C6H10Br2N2Pt (P21/c): theory against experiment

Volume: calculated: PET-MAD-S 1.6+D3(BJ) (machine-learned potential) 11.61 Å³/atom; optB88-vdW 11.83 Å³/atom; HSE06+D3 11.98 Å³/atom; rVV10 11.69 Å³/atom; r2SCAN+D3(BJ) 11.62 Å³/atom | measured: 12.18 Å³/atom (190 K, diffraction)